{"formula": "GeS2", "sg": "P3_121", "xc": "DFT (r2SCAN)", "volume [Å³/atom]": 23.4, "measured": "GeS2 (I-42d): volume = 22.88 Å³/atom (diffraction)"}
{"formula": "V9InSn2", "sg": "Cmcm", "xc": "DFT (r2SCAN)", "volume [Å³/atom]": 15.5}
{"formula": "ZnAl2TaS6", "sg": "P2_1/c", "xc": "r²SCAN+rVV10", "volume [Å³/atom]": 19.7}
{"formula": "Rh5As2", "sg": "P4/mmm", "xc": "r²SCAN+rVV10", "volume [Å³/atom]": 14.5}
{"formula": "Mn6SiB", "sg": "Pmc21", "xc": "DFT (r2SCAN)", "volume [Å³/atom]": 12.4}
{"formula": "CaFeN2", "sg": "Fdd2", "xc": "DFT (r2SCAN)", "volume [Å³/atom]": 12.4}
{"formula": "Zn4PF5", "sg": "P2", "xc": "r²SCAN+rVV10", "volume [Å³/atom]": 13.2}
{"formula": "Sr3Ni2O6", "sg": "R-3c", "xc": "r²SCAN+U", "volume [Å³/atom]": 12.7}
{"formula": "ScFe2Ir4Zn", "sg": "P4/mmm", "xc": "DFT (r2SCAN)", "volume [Å³/atom]": 14.2}
{"formula": "Si3ON3Cl", "sg": "Pca2_1", "case": "spin polarization neglected", "xc": "r²SCAN+rVV10", "volume [Å³/atom]": 13.9}
{"formula": "PbMgCd4O2(OH)6F4", "sg": "Pm", "xc": "r²SCAN+rVV10", "volume [Å³/atom]": 10.7}
{"formula": "Ca3AlAs3", "sg": "P6_3/m", "xc": "DFT (r2SCAN)", "volume [Å³/atom]": 28.1}
{"formula": "BaGa5Si3", "sg": "C2/m", "xc": "DFT (r2SCAN)", "volume [Å³/atom]": 21.8}
{"formula": "FeInTh2AsO5", "sg": "P21/m", "xc": "DFT (r2SCAN)", "volume [Å³/atom]": 16.5}
{"formula": "IrI2Br2", "sg": "C2/m", "xc": "r²SCAN+rVV10", "volume [Å³/atom]": 34.5}
{"formula": "Sr2ZnO2(SeO4)", "sg": "P2_1", "xc": "DFT (r2SCAN)", "volume [Å³/atom]": 15.2}
{"formula": "Ca2MoCu", "sg": "P4/nmm", "xc": "DFT (r2SCAN)", "volume [Å³/atom]": 25.0}
{"formula": "KTiCd5", "sg": "P3m1", "xc": "DFT (r2SCAN)", "volume [Å³/atom]": 24.3}
{"formula": "Y2MgZrTe6", "sg": "Fdd2", "case": "no spin", "xc": "r²SCAN+rVV10", "volume [Å³/atom]": 32.6}
{"formula": "Ba2Bi2OSe4", "sg": "P2_12_12_1", "xc": "r²SCAN+rVV10", "volume [Å³/atom]": 29.5}
{"formula": "Mg2PdPt", "sg": "P2_1", "xc": "DFT (r2SCAN)", "volume [Å³/atom]": 16.1}
{"formula": "MnGeTeO6", "sg": "P-31c", "xc": "HSE06+D3", "volume [Å³/atom]": 11.0}
{"formula": "Mg2Nb3W5", "sg": "P2_1/m", "xc": "DFT (r2SCAN)", "volume [Å³/atom]": 17.3}
{"formula": "Cs3Mn3InAsF9", "sg": "P-42_1m", "xc": "DFT (r2SCAN)", "volume [Å³/atom]": 17.6}
{"formula": "Ga3AlO3", "sg": "P2_1/c", "xc": "DFT (r2SCAN)", "volume [Å³/atom]": 13.3}
{"formula": "Mo3Ag2Si5", "sg": "P4/nmm", "xc": "DFT (r2SCAN)", "volume [Å³/atom]": 14.3}
{"formula": "Sr2YSnN3", "sg": "P6_3mc", "xc": "DFT (r2SCAN)", "volume [Å³/atom]": 18.4}
{"formula": "Cu2MoO3", "sg": "P1", "xc": "DFT (r2SCAN)", "volume [Å³/atom]": 13.0}
{"formula": "NaIF6", "sg": "Fm-3m", "xc": "DFT (r2SCAN)", "volume [Å³/atom]": 19.5}
{"formula": "Sr6Ge", "sg": "P2_1/c", "xc": "DFT (r2SCAN)", "volume [Å³/atom]": 47.7}
{"formula": "CuZr2MoN4", "sg": "P321", "xc": "DFT (r2SCAN)", "volume [Å³/atom]": 12.8}
{"formula": "Co3Rh5", "sg": "C2/m", "xc": "DFT-PBEsol", "volume [Å³/atom]": 12.7}